DFT results

| Crystal | Symmetry | Theory | Volume [Å³/atom] | experimental value |
|---|---|---|---|---|
| Al2RhC4O4Cl7 | P-1 | r2SCAN+rVV10 | 21.8 | volume = 23.80 Å³/atom (diffraction) |
| orthorhombic Gd-Rh-Au compound Gd₂RhAu | Amm2 | r2SCAN | 23.0 | - |
| triclinic gadolinium iridium iodide (Gd₆IrI₁₀) | P-1 | r2SCAN+rVV10 | 37.6 | - |
| hexagonal Pr-Ag-Pb compound PrAgPb | P6₃mc | r2SCAN | 26.8 | - |
| Pd3Pt3In | P63/m | r2SCAN | 15.7 | - |
| monoclinic lithium manganese nitride (Li₂Mn₂N₃) | C2/m | r2SCAN | 10.5 | - |
| monoclinic ordered LaSn₀.₅Ge₀.₅ | P2₁/m | r2SCAN | 29.7 | - |
| triclinic thallium ruthenium fluoride (Tl₆RuF₁₂) | P-1 | r2SCAN | 19.3 | - |